Calculated properties

[DFT (PBE)] (001)-oriented tetragonal Hf2TiN3 surface in I4/mmm, no. 139, 6.7 Å slab: E_surf = 1.2 J m-2
[DFT (PBEsol)] SrAl2Si2, slab model of the (11-20) surface, approximately 8 Å thick, indexed in the ordered unit cell, with Ca on the outermost Sr sites: CBM depth below vacuum = 3.6 eV
[r2SCAN meta-GGA] wurtzite CdO in P63mc, (11-20) surface, 5.5 Å film: calculated electronic band gap = 1.1 eV; vs measured: bulk CdO (Fm-3m): optical gap 2.5 eV
[DFT (PBE)] (010)-oriented orthorhombic Nb2AsP surface in Imm2, no. 44, 6.8 Å slab: workfunction = 4.4 eV
[DFT (PBEsol)] hexagonal TaNb3N4 in P-6m2, no. 187, neutral V_{Nb} (site 2 of 2), 32-site supercell, all Δμ = 0 relative to the elemental phases: formation enthalpy = 4.0 eV
[DFT-LDA] monoclinic Ga3Se2S in Cm, no. 8, isolated sheet, number of layers: 1: calculated minimum direct band gap = 2.210 eV
[MACE-MPA-0 (machine-learned potential)] monoclinic Li2CS3 in C2/c, no. 15 (remark: doubtful: it relaxed to a cell whose proportions differ from the given one's by over 8%): volume = 20 Å3/atom
[r2SCAN+rVV10] orthorhombic LuYAl2O6 in Imm2, no. 44, neutral V_{Lu}, supercell size: 40 atoms: net magnetic moment of the simulation cell (spin only) = 3 μB, largest on-site spin moment = 0.604 μB
[MACE-MPA-0 (machine-learned potential)] hexagonal Ti3Ni3BSi2 in P-62m, no. 189 (remark: doubtful: the cell and its end members may not have kept one structure): excess enthalpy over a mechanical mixture of P-62m Ti6BSi2 and P-62m Ni6BSi2 = 111.1 meV per atom
[DFT-LDA] CdCl2-type anhydrous magnesium chloride, isolated sheet, 3 monolayers: ionisation energy = 8.3 eV
[r2SCAN meta-GGA] trigonal Si2CGe in P3m1, no. 156, As_{C} (site 2 of 2), 1 out of 8: mean density of states in a window of roughly ±0.4 eV centred on EF = 0.109 states/eV per atom
[MEAM (force field)] Fe2Mn in P-3m1 (remark: not the ground state): volume = 12 Å3/atom
[DFT (PBEsol)] AgAlSSe in Cc, (010) surface, 4.1 Å film: CBM depth below vacuum = 3.6 eV
[DFT (PBE)] (11-20)-oriented rhombohedral silver indium ditelluride surface in R3m, no. 160, 9.3 Å slab: ionisation energy = 5.0 eV
[DFT (PBE)] triclinic Zn3CdHg2S6 in P1, no. 1: volume = 23 Å3/atom
[DFT-LDA] monoclinic HfZrS2Se2 in P2/m, no. 10, isolated sheet, number of layers: 1: ionisation energy = 6.0 eV
[GFN1-xTB (tight binding)] trigonal NbWSSe3 in P3m1, no. 156: mean density of states in a window of roughly ±0.4 eV centred on EF = 0.562 states/eV per atom
[PET-OMAD-S (machine-learned potential)] φ-AgIn2, neutral In_{i}, in the silver-rich limit, using a cell of 24 atoms (remark: doubtful): formation enthalpy = 1.3 eV
[DFT-LDA] orthorhombic Ti3Mo3Ga4 in Amm2, no. 38, Si_{Ga} (site 3 of 3), 25% Si-doped: mean density of states in a window of roughly ±0.4 eV centred on EF = 0.470 states/eV per atom
[SevenNet-0 (machine-learned potential)] monoclinic TaNb4Ru5 in C2/m, no. 12 (remark: without LO-TO splitting): highest optical phonon frequency at Γ = 152 cm^-1
[HSE06 hybrid DFT] epsilon-iron monosilicide (remark: doubtful: the step to a band edge, which was taken from another method's bands, may not hold here): calculated minimum direct band gap = 1.424 eV; vs measured: smallest direct gap 0.07 eV (cubic FeSi (B20), single crystal, 7 K, spectroscopic ellipsometry)
[PBE+U] β-cobalt monoaluminide, neutral V_{Al}, supercell size: 32 atoms: mean density of states in a window of roughly ±0.4 eV centred on EF = 0.262 states/eV per atom
[r2SCAN meta-GGA] rhombohedral CdZnGe2O6 in R3, no. 146: calculated electronic band gap = 2.7 eV
[PBE+D3(BJ)] monoclinic WMoTe4 in Cm, no. 8, isolated sheet, number of layers: 1: energy of cleavage = 0.6 J m-2
[DFT (PBE)] TlGaSSe, Cd substituting for Tl in a sheet, 11.1% Cd: thickness d from the bottommost to the topmost atom = 5.218 Å, average distance from the dopant site to its 4 nearest neighbors = 2.638 Å, change in the in-plane area per atom = -1.785 %
[PBE+D3(BJ)] monoclinic HfSSe in P2/m, no. 10: lattice parameter a = 5.942 Å, lattice parameter b = 3.662 Å, c-axis length = 6.327 Å
[DFT (PBE)] Ti2CN in R-3m, (11-20) surface, 7.5 Å film: workfunction = 3.5 eV
[MACE-MPA-0 (machine-learned potential)] tetragonal Fe12Pt2SiGe in I4/mmm, no. 139: B0 = 162 GPa
[MACE-MPA-0 (machine-learned potential)] ZrTiO4 in P21, (001) surface, 10.3 Å film: E_surf = 2.1 J m-2
[PET-MAD-S 1.6 (machine-learned potential)] trigonal CaLa3Sn2 in P-3m1, no. 164: Debye temperature from elastic constants = 191.1 K
[DFT (PBEsol)] orthorhombic IrCo2Al in Immm, no. 71: magnetic moment per atom = 0.9 Bohr magnetons per atom
[PBE+D3] In3Al3PAs5 in Pmm2, neutral As vacancy (site 5 of 5), 24-atom cell: calculated largest gap near EF = 0.212 eV, calculated energy separation between the highest filled and lowest empty states = 0.000 eV